Simulation summary

DFT (LDA) predicts that Co6TaTi (P4/mmm) has an a-axis lattice constant of 3.531 angstrom and a lattice parameter c of 7.032 angstrom.
DFT (LDA) gives a Cl-on-S substitution in Mo3WSTe7 (Pm) (1-in-4 replacement) a mean density of states in a window of roughly ±0.4 eV centred on E_F of 0.352 states/eV per atom.
PBE+D3 predicts that neutral antisite In on the Ga sublattice in AlGaIn2P4 (Pmm2) (32-atom cell, μ_i = μ_i(pure element)) (remark: doubtful: it includes the strain energy of another functional's geometry) has an E_form of 0.3 eV.
DFT-r2SCAN gives CaBAs (C2/m) an a-axis lattice constant of 8.368 angstrom, a lattice constant b of 3.610 angstrom, a lattice parameter c of 9.052 angstrom, a ρ of 3.237 g/cm3, a nearest-neighbor distance averaged over all atoms of 2.255 angstrom and a conventional unit-cell parameter β of 109.2 deg.
HSE06@PBE predicts that a sheet of MoSeTe (P-3m1) (3 layers) (remark: doubtful) has an EA of 3.4 eV.
AM05 gives ordered Cd0.5Hg0.5Te (P3m1) a V/N of 35 A^3/atom.
PBE+rVV10L predicts that neutral antisite Ta on the Mo sublattice in TaMoS4 (P-6m2) (24-atom cell, μ_i = μ_i(pure element)) (remark: doubtful: it includes the strain energy of another functional's geometry) has an E_form of -0.5 eV.
EAM (force field) gives a (110)-oriented Ag3Ni surface (P4/mmm) (t_film = 4.0 Å) a specific surface energy of 1.1 J/m2.
CHGNet 0.3.0 (machine-learned potential) predicts that D019 AlMg3 has a V/N of 21 A^3/atom.
DFT-r2SCAN predicts that GaAl2In2As4Sb (Cm) has a ρ of 4.907 g/cm3, a nearest-neighbor distance averaged over all atoms of 2.509 angstrom, an a-axis lattice constant of 13.89 angstrom, a lattice constant b of 4.204 angstrom, a lattice parameter c of 10.29 angstrom and a conventional unit-cell parameter β of 119.3 deg.
DFT-HSE06 gives the (10-11) surface of BeF2 (P6222) (6.6 Å film) a calculated E_g (direct) of 9.021 eV.
r2SCAN+D3(BJ) gives a (110)-oriented Hg2K surface (Imma) (t_film = 10.8 Å) (remark: doubtful: it includes the strain energy of another functional's geometry) a specific surface energy of 0.4 J/m2.
DFT (LDA) gives a neutral S-site vacancy (next to 3 Cr) in CrWS4 (P-6m2) (periodic cell with 24 atoms) (remark: doubtful) a calculated E_LUMO − E_HOMO of 0.027 eV.
DFT-PBEsol predicts that neutral antisite Nb on the Hf sublattice in NbHfCN (R3m) (28-atom cell, μ_i = μ_i(pure element)) has an E_form of 1.2 eV.
HSEsol gives an In-on-Zn substitution in ordered Mg0.75Zn0.25O (P3m1) (1-in-4 replacement) a calculated largest spacing between adjacent energy levels near the Fermi level of 2.923 eV and a calculated E_LUMO − E_HOMO of 0.000 eV.
DFT-PBEsol predicts that a (110)-oriented tetragonal GeS2 surface (I-42d) (t_film = 7.9 Å) has a nearest-neighbor distance averaged over all atoms of 2.164 angstrom, a slab thickness d between the centres of the outermost atoms of 7.711 angstrom and a shortest interatomic distance d_min of 2.035 angstrom.
DFT-HSE06 predicts that a 2D sheet of BN (P-6m2) (2-layer) (remark: doubtful) has an EA of 0.9 eV. In the lab, BN (cubic, F-43m) shows an electron affinity of -0.3 eV.
revTPSS gives Mg2SnO4 (Pbam) a calculated E_g (direct) of 3.067 eV.
rev-vdW-DF2 gives a sheet of orthorhombic GeS (Pnma) (4 layers) (remark: doubtful) a cleaving energy of 0.5 J/m2.
DFT-PBE gives CuBi (P6_3/mmc) (remark: doubtful) a mean density of states in a window of roughly ±0.4 eV centred on E_F of 0.436 states/eV per atom.
r2SCAN+SOC gives SnPbGeSi (Pmm2) a calculated E_g of 0.0 eV.
DFT-PBEsol gives a (100)-oriented Ni6Fe surface (C2/m) (t_film = 4.1 Å) a mean density of states in a window of roughly ±0.2 eV centred on E_F of 1.540 states/eV per atom, a spin polarization around the Fermi energy of -77.16 % and a maximum site-projected spin moment of 2.766 Bohr magnetons.
DFT-r2SCAN predicts that FeMn3Li4As4O16 (Pm) (remark: not the ground state) has a calculated E_g of 0.7 eV.
DFT-PBEsol gives the (100) surface of WMoSi4 (Cmmm) (9.1 Å film) a vacuum work function of 4.4 eV.
DFT-PBEsol predicts that NiPdCs4Sb4 (C2/m) has a V/N of 37 A^3/atom.
DFT-PBEsol predicts that a (110)-oriented delta-TiH2 surface (Fm-3m) (t_film = 7.7 Å) has a calculated E_g of 0.0 eV. When bulk TiH2 (Fm-3m) is measured, the band gap is 0 eV (metallic, no gap).
DFT-PBEsol gives a (100)-oriented In3N2As surface (Imm2) (t_film = 7.5 Å) an ionization potential (IP) of 5.0 eV.
DFT (LDA) gives a 2D sheet of ordered Sn0.5Ge0.5S (Pmc2_1) (4-layer) an electron effective mass of 0.55 m_0.
r2SCAN+SOC gives a (111)-oriented Ag surface (t_film = 16.4 Å) a calculated E_g of 0.0 eV. Experiment gives bulk Ag (Fm-3m) a band gap of 0 eV (a metal, no gap).
PET-OMat-S+D3(BJ) (machine-learned potential) predicts that ordered CdSe0.75S0.25 (P-43m) has a mixing enthalpy with respect to F-43m CdS and F-43m CdSe of 3.610 meV/atom.
DFT-PBEsol gives NaLiTaNbO6 (R3) a V/N of 11 A^3/atom.
PBE0 gives HfGe3Si4O16 (P1) a calculated E_g of 7.1 eV.